According to DFT (r2SCAN), Sr₂Ru₃RhSi₄ (C222) has a bulk elastic modulus of 85 GPa.
At the r2SCAN+rVV10 level, Rb3Nb2AsSe11 (Cc) shows a D_calc of 4.66 g/cm^3, an energy relative to competing phases of -14 meV/atom and a cohesive energy of the solid of 3.74 eV/atom.
According to r2SCAN+rVV10, CaCr₂Cl₆ (P1̄) has an E_f of -1.87 eV/atom.
According to HSEsol, mixed-valence perovskite CsAuBr₃ has a calculated Eg^dir of 1.24 eV, a calculated Eg^SOC of 1.19 eV, a D_calc of 5.56 g/cm^3 and an energy relative to competing phases of -34 meV/atom. Measurements on it find a band gap of 1.6 eV (optical measurement) and a band gap of 1.6 eV.
At the rev-vdW-DF2 level, MoBr₃ (molybdenum tribromide) (C2/m) shows an E_f of -0.55 eV/atom. In the lab, MoBr3 (phase not stated) shows a formation enthalpy of -283.7 kJ/mol (298.15 K, equilibrium measurements).
At the DFT (r2SCAN) level, the (001) surface of alpha-MoSi2 (I4/mmm) shows a WF of 4.58 eV. In experiments on MoSi2 (I4/mmm), the work function is 4.73 eV.
At the DFT (r2SCAN) level, HfNi₄Si (Cmmm) shows an E_f of -0.57 eV/atom.
At the DFT (r2SCAN) level, Ba2OTe (P4/nmm) shows a D_calc of 5.37 g/cm^3, an energy relative to competing phases of -46 meV/atom and a cohesive energy of the solid of 4.78 eV/atom.
According to DFT (r2SCAN), RbNa₃SnO₃ (C2) has a D_calc of 3.20 g/cm^3 and a cohesive energy of the solid of 3.42 eV/atom.
According to r2SCAN+rVV10, Ba₃BiN (P6₃/mmc) has a rigidity modulus of 17 GPa and a modulus of elasticity in tension of 42 GPa.
At the DFT (r2SCAN) level, Ta₄CoP (P4/mcc) shows a rigidity modulus of 127.4 GPa and a modulus of elasticity in tension of 324 GPa.
According to r2SCAN+rVV10, NiMnI₂ (R3m) has a volume per atom of 27.8 Å^3/atom.
At the DFT (r2SCAN) level, TiWFe2B2 (P-62m) (no spin) shows a D_calc of 9.99 g/cm^3, a cohesive energy of the solid of 6.13 eV/atom and a total density of states (TDOS) at EF of 0.73 per eV per atom.
At the DFT (r2SCAN) level, Na₅Mn₅P₄N (Pmmn) shows a maximum local moment m_max of 3.72 μ_B, a μ0M of 0.00 T and a FM stabilisation energy against the most favourable competing order of -544 meV per magnetic atom.
According to r2SCAN+rVV10, CsRb2Au3Bi2 (R-3m) has a bulk elastic modulus of 21 GPa.
At the r2SCAN+U level, Mn₄VO₅ (C2/m) shows a maximum local moment m_max of 4.22 μ_B, a μ0M of 0.00 T and a FM stabilisation energy against the most favourable competing order of -108 meV per magnetic atom.
At the DFT (r2SCAN) level, Pb₂CrTiO₆ (I4mm) shows a volume per atom of 12.9 Å^3/atom.
At the DFT (PBE) level, BaCuMn₂O₆ (C2/m) shows a net magnetic moment μ of 0.00 Bohr magnetons per atom.
According to DFT (r2SCAN), Mn₄WN₅ (P2₁) has a maximum local moment m_max of 3.74 μ_B, a μ0M of 0.09 T and a FM stabilisation energy against the most favourable competing order of -248 meV per magnetic atom.
According to DFT (r2SCAN), TiS (titanium(II) sulfide) (R3̄m) has an E_f of -1.48 eV/atom. As measured, TiS (P63/mmc) has a formation enthalpy of -65 kcal/mol (298 K).
At the r2SCAN+D4 level, (SOCl₂)₂(Cl₂) (P2/c) shows a net magnetic moment μ of 0.00 Bohr magnetons per atom.
At the DFT (r2SCAN) level, Ni5SnSi3P (Cmc21) shows a volume per atom of 13.0 Å^3/atom.
At the DFT (r2SCAN) level, Cs₂Mg₅Pb₃ (I4/mmm) shows a volume per atom of 32.7 Å^3/atom.
According to hybrid DFT (HSE06), RhI₂Cl (C2/c) has a calculated band gap of 2.12 eV.